At the PBEsol level, a neutral lanthanum interstitial in La₆Ga₂NO in Fm3̄m, no. 225 (vs. pure elements, 30 atoms/cell) shows a formation energy E_f of 3.08 eV.

According to PBEsol+DMFT, niobium at the indium position in 3R-copper indium oxide (14.3% Nb-doped) has a largest persistent d-electron local moment in the paramagnet of 1.643 μ_B and a max. instantaneous d moment of 2.001 μ_B.

According to LDA, Pd substituting for Ru in B2 RuAl in Pm-3m (1 in 16) has a density of states N(E) averaged over approximately EF ± 0.4 eV of 0.725 states/eV per atom.

According to r2SCAN+rVV10, tantalum at the vanadium position in scheelite scandium vanadate (sublattice concentration 1/8) has a theoretical widest gap in the density of states around EF of 2.758 eV and a theoretical HOMO-LUMO gap of 2.758 eV. When undoped ScVO4 (I41/amd) is measured, the optical gap is 3.49 eV (77 K, lowest band of the luminescence excitation spectrum).